Calculations on hcp La [P63/mmc] (started as hcp) with r2SCAN meta-GGA yield a mean density of states in a window of roughly ±0.2 eV centred on E_F of 1.911 states/eV per atom, a Fermi-surface average of v_F of 3.550 10⁵ m/s and an E − E_bcc of -90.28 meV/atom. With DFT (PBEsol), we obtain for Zn3Mn [R-3m, No. 166] (remark: not the ground state) a mean density of states in a window of roughly ±0.2 eV centred on E_F of 0.656 states/eV per atom, a Fermi-surface average of v_F of 4.104 10⁵ m/s, a spin polarization around the Fermi energy of -17.81 % and a largest on-site spin moment of 2.757 μ_B. In experiments on Zn3Mn (α), the ordered moment is 2.5 μB (for Mn, neutron diffraction). Calculations on FeB-type YNi [Pnma] (at 5 GPa) with DFT-LDA yield a mean density of states in a window of roughly ±0.2 eV centred on E_F of 0.708 states/eV per atom. Calculations on half-Heusler MnPdSb [F-43m, No. 216] with r2SCAN meta-GGA yield a mean density of states in a window of roughly ±0.2 eV centred on E_F of 0.300 states/eV per atom, a Fermi-surface average of v_F of 8.597 10⁵ m/s, a spin polarization around the Fermi energy of 35.52 % and a largest on-site spin moment of 4.190 μ_B. In the lab, it shows an ordered moment of 3.95 μB (for Mn, XMCD sum rules). With r2SCAN meta-GGA, we obtain for Sr2TiRuO6 [P4/mmm] a mean density of states in a window of roughly ±0.2 eV centred on E_F of 0.134 states/eV per atom, a spin polarization around the Fermi energy of -87.51 % and a largest on-site spin moment of 1.425 μ_B. Calculations on FeCoB [Ima2] with DFT (PBEsol) yield a mean density of states in a window of roughly ±0.2 eV centred on E_F of 0.739 states/eV per atom, a spin polarization around the Fermi energy of -24.52 % and a largest on-site spin moment of 1.943 μ_B. With DFT (PBE), we obtain for VMgSrO4 [I4mm, No. 107] a mean density of states in a window of roughly ±0.2 eV centred on E_F of 0.331 states/eV per atom, a spin polarization around the Fermi energy of 83.92 % and a largest on-site spin moment of 0.608 μ_B. With DFT (PBE), we obtain for a sheet of VSnS2Se2 a mean density of states in a window of roughly ±0.2 eV centred on E_F of 0.456 states/eV per atom and a spin polarization around the Fermi energy of 55.77 %. With DFT (PBE), we obtain for Fe2VTi [P4/mmm, No. 123] a mean density of states in a window of roughly ±0.2 eV centred on E_F of 0.929 states/eV per atom, a Fermi-surface average of v_F of 2.517 10⁵ m/s, a spin polarization around the Fermi energy of 59.71 % and a largest on-site spin moment of 0.564 μ_B. Calculations on MoVS4 [P-6m2] with DFT-LDA yield a mean density of states in a window of roughly ±0.2 eV centred on E_F of 0.514 states/eV per atom and a largest on-site spin moment of 0.000 μ_B. With TPSS, we obtain for HfTiCO [R3m, No. 160] a mean density of states in a window of roughly ±0.2 eV centred on E_F of 0.344 states/eV per atom and a Fermi-surface average of v_F of 5.483 10⁵ m/s. Calculations on Ti2Zr2CN3 [R-3m, No. 166] (+1.5% (0001) biaxial strain, out-of-plane dimension fixed) with DFT (PBEsol) yield a mean density of states in a window of roughly ±0.2 eV centred on E_F of 0.343 states/eV per atom, an E_strain of 8.809 meV/atom and an avg. in-plane stress (+ = tension) of 8.709 GPa.